Computed values

Formula & Space group & System & measured & Method & Remark & Result \\
\hline
Lu2Pt & Pnma & (010) surface, 4.6 Å film & - & r²SCAN+SOC & - & E$_{vac}$ − E$_{CBM}$ 2.8 eV \\
FeCo$_{4}$Ni & P3m1, trigonal & (11$\bar{2}$0) facet, 4.9 Å thin film & - & HSE06 & doubtful: the cells may differ in a second way, such as a distortion that only some of them made, so their differences needn't come from the stated change & net spin moment 2.0 Bohr magnetons per atom \\
Mo$_{6}$CuPt & Pm$\bar{3}$, cubic & - & - & r²SCAN & - & volume 15 Å³ per atom \\
PbF$_{3}$ & I4/mmm, tetragonal & - & - & PET-MAD-S 1.6 (machine-learned potential) & - & volume 23 Å³ per atom \\
HfTi$_{5}$In$_{6}$ & Immm, orthorhombic & (001) facet, 19.0 Å thin film & - & r²SCAN+SOC & - & electronic density of states near the Fermi level (within about 0.2 eV) 0.862 states/eV per atom \\
BaCo$_{2}$S$_{3}$ & Cmcm, orthorhombic & Cl replacing S (4-fold site), 1 of 12 replaced & - & PBEsol & - & substitution energy E$_{sub}$ 1.2 eV \\
TaN & I41md & - & TaN (P6/mmm): volume 11.28 Å³/atom (diffraction) & PBEsol & - & volume 11 Å³ per atom \\
Zn3Ga3Al & R-3 & neutral He interstitial, 28-atom cell, from the pure elements & - & r²SCAN+SOC & doubtful: it includes the strain energy of another functional's geometry & E$_{form}$ 1.9 eV \\
In3AlP2As2 & Fmm2 & - & - & SevenNet-0 (machine-learned potential) & - & bulk modulus K 56 GPa \\
Sc$_{2}$IrNi$_{3}$ & R$\bar{3}$m, rhombohedral & neutral Ir-site vacancy, 24-atom cell, μ$_{i}$ = μ$_{i}$(pure element) & - & LDA & doubtful: it includes the strain energy of another functional's geometry & E$_{form}$ 3.7 eV \\
GaAl$_{3}$P$_{2}$Sb$_{2}$ & Cm, monoclinic & - & - & WC & - & orientationally averaged effective hole mass (harmonic average) 0.186 mₑ \\
LiMn3Pt4Sn4 & P-43m & - & - & LDA & doubtful: it includes the strain energy of another functional's geometry & enthalpy of formation -0.2 eV/atom \\